Simulation summary

1. Ca₃AsN (#194): HSE calculated smallest direct gap 1.19 eV
2. TaHg₂OF₅ (#1): HSE calculated smallest direct gap 4.33 eV
3. Rb2GeS3 (C2/m): HSE calculated smallest direct gap 3.48 eV
4. MgCu₂SiTe₄ (#121): HSE calculated smallest direct gap 1.64 eV
5. silver niobium oxide (AgNbO₃) (#26): HSE calculated smallest direct gap 3.41 eV; vs expt.: AgNbO3 (Pbcm): band gap 2.8 eV (polycrystal, UV-vis absorption)
6. copper iodide (CuI₇) (#1): HSE calculated smallest direct gap 1.34 eV
7. LuTaN2 (P63/mmc): HSE calculated smallest direct gap 0.71 eV
8. Cd₄B₆O₁₂S (#217): HSE calculated smallest direct gap 5.10 eV
9. scandium tungsten oxide (ScWO₄) (#65): r²SCAN+U calculated smallest direct gap 2.27 eV
10. H₃O₅LiS (#146): r²SCAN calculated smallest direct gap 6.28 eV
11. barium zirconium selenide (Ba₂ZrSe₄) (#139): HSE calculated smallest direct gap 1.09 eV
12. ZnNa₂SiTe₄ (#5): HSE calculated smallest direct gap 2.49 eV
13. potassium lead oxide (K₂Pb₂O₃) (#155): HSE calculated smallest direct gap 2.64 eV, mass density 5.58 g/cm³, ΔE vs. competing phases 29 meV atom⁻¹; vs expt.: K2Pb2O3 (cubic, I213): density 5.98 g/cm³
14. H₃OPbI₃ (#40): HSE calculated smallest direct gap 3.10 eV
15. sodium copper oxide (NaCuO₂) (#62): HSE calculated smallest direct gap 3.25 eV
16. MgInCl3 (Cmcm): HSE calculated smallest direct gap 3.24 eV